Computed values

| Compound | Symmetry | Case | Functional | Remark | Result | expt. |
|---|---|---|---|---|---|---|
| β-silicon nitride | P6₃/m, no. 176 | uniaxial strain ε = -0.75% along [112̄0] | DFT (r2SCAN) | - | lowest optical phonon at the zone centre (negative if imaginary) 182.3 cm⁻¹; mean electronic relative permittivity 4.001; long-wavelength refractive index (mean over directions) 2.000 | unstrained Si3N4 (P63/m): electronic permittivity = 4; unstrained Si3N4 (β, P63/m): refractive index = 2.04 (single crystal, at 589 nm, along c, immersion) |
| TaVSe5 | P-1 | - | vdW-DF-C09 | - | computed band gap 0.00 eV | - |
| O₄P₄Se₃ | Amm2, no. 38 | - | hybrid DFT (HSE06) | doubtful: it relaxed to a cell whose proportions differ from the given one's by over 8% | volume 23.1 Å³/atom | - |
| ordered Mg₀.₂Cd₀.₂Zn₀.₆Se | R3m, no. 160 | - | PET-MAD-S 1.6 (machine-learned potential) | - | volume 24.6 Å³/atom | - |